DFT results

* N4WZn3 (Pmn2_1): r2SCAN meta-GGA atomic volume 12.2 Å^3/atom
* reidite (zirconium orthosilicate) (I4_1/a): DFT (PBE) atomic volume 10.1 Å^3/atom; vs measured: volume = 10.09 Å³/atom (diffraction)
* Eu2Pt2Al5Ga (Amm2): DFT (PBEsol) atomic volume 19.4 Å^3/atom
* ordered Sc0.5Al0.5N (P3m1): PET-OMat-S (machine-learned potential) atomic volume 12.6 Å^3/atom
* ordered Ge0.75Si0.25O2 (Pmmm): DFT (PBE) atomic volume 9.3 Å^3/atom
* zinc-blende mercuric telluride: DFT (PBEsol) atomic volume 34.5 Å^3/atom; vs measured: volume = 33.50 Å³/atom (diffraction)
* CuLiS (P4_2/mmc): DFT (PBEsol) atomic volume 13.9 Å^3/atom
* Ga3PN2 (P-1): DFT (PBEsol) atomic volume 14.2 Å^3/atom